First-principles data

Mo3ReS8 (Imm2), +1% biaxial strain in the (010) plane
functional: PBE+D3(BJ)
cell volume per atom: 17.4 Å³/atom

Ni<sub>4</sub>Co<sub>4</sub>CN (P4/mmm)
functional: MACE-MPA-0 (machine-learned potential)
cell volume per atom: 10.2 Å³/atom

RuSi<sub>2</sub> (I4/mmm)
functional: SevenNet-0 (machine-learned potential)
remark: doubtful: it relaxed to a cell whose proportions differ from the given one's by over 8%
cell volume per atom: 12.9 Å³/atom

NbSTe (F-43m)
functional: r²SCAN
calculated energy gap: 0.00 eV

RuIr (P4/mmm), +1.5% (001) biaxial strain
functional: MACE-MPA-0 (machine-learned potential)
strain-induced change in total energy: 13.11 meV/atom
direction-averaged in-plane stress σ<sub>ip</sub> (positive for tension): 9.527 GPa

fcc Co
functional: EAM (force field)
bulk modulus K: 176 GPa
experimental value: bulk modulus = 187 GPa (fcc)

Na<sub>2</sub>Al<sub>2</sub>SiPb (P4mm)
functional: revPBE
remark: doubtful
D(E) averaged from about 0.2 eV below to about 0.2 eV above E<sub>F</sub>: 0.189 states/eV per atom

AlInSb<sub>2</sub> (P-4m2), uniaxial [001] strain of +0.75%
functional: LDA
average lateral strain: -0.255 %

ZnTiO<sub>3</sub> (R-3c)
functional: PBE0
calculated smallest valence-to-conduction band gap at the same k-point: 4.809 eV
experimental value: ZnTiO3 (R-3): band gap = 3.1 eV

InGa2PAs2 (Imm2)
functional: rSCAN
CBM effective mass: 0.06 mₑ

Al₂GaInSb₄ (P-4m2)
functional: r²SCAN
m<sub>h</sub>* (harmonic average over directions): 0.128 mₑ
modulus of rigidity (Hill average): 29.92 GPa
Young's modulus (Voigt–Reuss–Hill average): 75.32 GPa
elastic constant C<sub>11</sub>: 97.61 GPa
elastic constant C<sub>12</sub>: 20.53 GPa

Ba<sub>2</sub>SrTi<sub>3</sub>O<sub>9</sub> (Cmm2), -1.2% (010) biaxial strain
functional: LDA
calculated smallest valence-to-conduction band gap at the same k-point: 1.951 eV

Ca<sub>2</sub>H<sub>2</sub>ClBr (P4mm), -2% (001) biaxial strain
functional: PBE
calculated energy gap: 3.93 eV

Fe<sub>3</sub>NiP<sub>4</sub> (Pm)
functional: PBEsol
D(E) averaged from about 0.2 eV below to about 0.2 eV above E<sub>F</sub>: 0.393 states/eV per atom

Rb<sub>4</sub>Cr<sub>5</sub>O<sub>12</sub> (P1)
functional: PBE+U
cell volume per atom: 15.3 Å³/atom

B2 ScPt (Pm-3m)
functional: PBEsol
D(E) averaged from about 0.2 eV below to about 0.2 eV above E<sub>F</sub>: 0.586 states/eV per atom
average Fermi velocity: 7.666 10⁵ m/s
modulus of rigidity (Hill average): 44.72 GPa
Young's modulus (Voigt–Reuss–Hill average): 122.1 GPa
elastic constant C<sub>11</sub>: 190.5 GPa
elastic constant C<sub>12</sub>: 131.1 GPa

CdHgBr<sub>4</sub> (P-4m2), +2% (001) biaxial strain
functional: PBE+D3(BJ)
relative change in the (001) interplanar spacing: -3.391 %

CuAu-type InGaAs<sub>2</sub>
functional: PBE
cell volume per atom: 26.6 Å³/atom

zinc-blende AlP, applied [110]–[001] shear of +2.25%
functional: PW91
m<sub>h</sub>* (harmonic average over directions): 0.366 mₑ
strain-induced change in total energy: 2.017 meV/atom
stress in shear: 1.377 GPa

AgAu<sub>3</sub> (Pm-3m), in the CuAu<sub>3</sub> lattice
functional: EAM (force field)
aggregate compressional wave velocity V<sub>P</sub>: 3.917 km/s
transverse acoustic velocity v<sub>T</sub> in polycrystalline form: 1.649 km/s
Debye temperature from elastic constants: 221.7 K

TiO<sub>2</sub> (P3<sub>1</sub>21), uniaxial [1-100] strain of +1.6%
functional: PBEsol
a-axis length: 5.775 Å
lattice constant c: 6.225 Å
volumetric mass density: 2.236 g/cc
mean NN distance: 1.809 Å
minimum first-shell coordination distance d<sub>min</sub> of O: 1.807 Å
distance from oxygen to the furthest atom in its first coordination sphere: 1.811 Å
experimental value: unstrained TiO2 (rutile, P42/mnm): density = 4.25 g/cm³ (synthetic)

InGa<sub>2</sub>Bi<sub>3</sub> (P3m1), +1.6% (0001) biaxial strain
functional: PBEsol+D3
D(E) averaged from about 0.2 eV below to about 0.2 eV above E<sub>F</sub>: 0.116 states/eV per atom

GaVGe<sub>2</sub> (P3m1)
functional: PET-OMat-S (machine-learned potential)
wavenumber of the lowest-lying optical phonon at the Brillouin zone centre (negative if imaginary): 37.63 cm⁻¹

α-Cs3Sb2Cl9 (P321)
functional: SevenNet-0+D3(BJ) (machine-learned potential)
cell volume per atom: 33.3 Å³/atom
experimental value: volume = 33.68 Å³/atom (diffraction)